Benchmark for PtHg4 (Im-3m)

Lattice constant a. Calculations give 6.245 Å with DFT (PBEsol), 6.372 Å with DFT (PBE) and 6.303 Å with r2SCAN meta-GGA. In the lab it is 6.18 Å.

Volume. Calculations give 26.34 Å³/atom with SevenNet-0 (machine-learned potential), 24.11 Å³/atom with DFT (PBEsol), 25.9 Å³/atom with PET-OMat-S (machine-learned potential), 25.78 Å³/atom with DFT (PBE), 27.02 Å³/atom with RPBE and 24.8 Å³/atom with r2SCAN meta-GGA. Experiment gives 23.67 Å³/atom (diffraction) and 23.83 Å³/atom (diffraction).

Formation energy. Calculations give -0.138 eV/atom with DFT (PBEsol), -0.069 eV/atom with PET-OMat-S (machine-learned potential), -0.126 eV/atom with DFT (PBE), 0.043 eV/atom with RPBE, -0.106 eV/atom with SevenNet-0 (machine-learned potential), -0.153 eV/atom with r2SCAN meta-GGA and 0.138 eV/atom with DFT-LDA. Measurements give -82 kJ/mol, or -0.17 eV/atom (formation enthalpy, quoted) and -9.1 kcal/mol, or -0.0789 eV/atom (formation enthalpy).